DFT results

| compound | symmetry | case | functional | result | experimental value |
|---|---|---|---|---|---|
| monoclinic MnFe₂CoNi₂ | P2/m | - | PBE | cell length a 4.168 Å; lattice constant b 2.761 Å; c-axis length 6.238 Å; crystallographic density Dx 8.119 g/cm3; average nearest-neighbor distance ⟨dNN⟩ 2.459 Å; β angle of the conventional unit cell 102.3 ° | - |
| orthorhombic ordered In₀.₂₅Ga₀.₅Al₀.₂₅Sb | Pmm2 | - | r2SCAN | cell length a 4.416 Å; lattice constant b 4.420 Å; c-axis length 12.50 Å; crystallographic density Dx 5.228 g/cm3; average nearest-neighbor distance ⟨dNN⟩ 2.689 Å; d_min(Ga–first shell) 2.668 Å | - |
| Sr2ZrRuO6 | I4/m | - | PBEsol | cell length a 5.629 Å; c-axis length 8.073 Å; crystallographic density Dx 6.018 g/cm3; average nearest-neighbor distance ⟨dNN⟩ 2.109 Å; d_min(O–first shell) 1.972 Å; longest O–neighbour distance in the first coordination sphere 2.065 Å | - |
| monoclinic Mn₄Ir₃RhSi₄ | Pm | -2.4% strain applied along the [010] axis | PBE | cell length a 6.087 Å; lattice constant b 3.756 Å; c-axis length 7.301 Å; crystallographic density Dx 10.06 g/cm3; average nearest-neighbor distance ⟨dNN⟩ 2.447 Å; d_min(Ir–first shell) 2.348 Å | - |
| h-BN | - | - | rev-vdW-DF2 | cell length a 2.511 Å; c-axis length 6.565 Å; crystallographic density Dx 2.299 g/cm3; average nearest-neighbor distance ⟨dNN⟩ 1.450 Å | a = 2.504, c = 6.661 Å (hexagonal (layered)), density = 2.25 g/cm³ (graphite-like, crystal specific gravity) |
| trigonal ordered Ga₀.₂₅Al₀.₇₅As | P3̄m1 | (112̄0) biaxial strain, ε = -2.4% | PBEsol | cell length a 3.705 Å; c-axis length 11.80 Å; crystallographic density Dx 5.203 g/cm3; average nearest-neighbor distance ⟨dNN⟩ 2.585 Å; d_min(As–first shell) 2.576 Å; longest As–neighbour distance in the first coordination sphere 2.679 Å | - |
| ReO3-type WO₃ | - | +3% strain applied along the [111] axis | PBE | cell length a 3.834 Å; crystallographic density Dx 6.837 g/cm3; average nearest-neighbor distance ⟨dNN⟩ 1.917 Å; d_min(O–first shell) 1.917 Å; longest O–neighbour distance in the first coordination sphere 1.917 Å; average lateral strain -1.074 % | unstrained WO3 (P21/c): density = 7.16 g/cm³ (specific gravity); unstrained WO3 (Pm-3m): a = 3.772 Å (powder) |
| NiSi2 | Fm-3m | at 16 GPa | PBE | cell length a 5.292 Å; crystallographic density Dx 5.148 g/cm3; average nearest-neighbor distance ⟨dNN⟩ 2.291 Å; d_min(Ni–first shell) 2.291 Å; longest Ni–neighbour distance in the first coordination sphere 2.291 Å; volume change -8.479 % | NiSi2 (Fm-3m) at ambient pressure: density = 4.86 g/cm³; NiSi2 (fluorite, Fm-3m) at ambient pressure: a = 5.39 Å |
| monoclinic ordered GaP₀.₅As₀.₅ | Pm | - | PBEsol | cell length a 6.792 Å; lattice constant b 3.923 Å; c-axis length 9.609 Å; crystallographic density Dx 4.773 g/cm3; average nearest-neighbor distance ⟨dNN⟩ 2.384 Å; β angle of the conventional unit cell 90.02 ° | - |
| tetragonal ordered Ga₀.₄Al₀.₆P₀.₂As₀.₈ | I4̄m2 | - | PBEsol | cell length a 3.989 Å; c-axis length 28.07 Å; crystallographic density Dx 4.098 g/cm3; average nearest-neighbor distance ⟨dNN⟩ 2.433 Å | - |
| hexagonal SrScCu₁₀ | P6/mmm | -1.5% strain applied along the [0001] axis | PBE | cell length a 5.108 Å; c-axis length 8.079 Å; crystallographic density Dx 6.987 g/cm3; average nearest-neighbor distance ⟨dNN⟩ 2.560 Å; d_min(Sr–first shell) 2.949 Å; longest Sr–neighbour distance in the first coordination sphere 3.280 Å | - |
| MoAl2 | I41/amd | -1% biaxial strain in the (001) plane | PBE | cell length a 3.860 Å; c-axis length 24.39 Å; crystallographic density Dx 5.479 g/cm3; average nearest-neighbor distance ⟨dNN⟩ 2.641 Å; d_min(Mo–first shell) 2.637 Å; longest Mo–neighbour distance in the first coordination sphere 3.132 Å | - |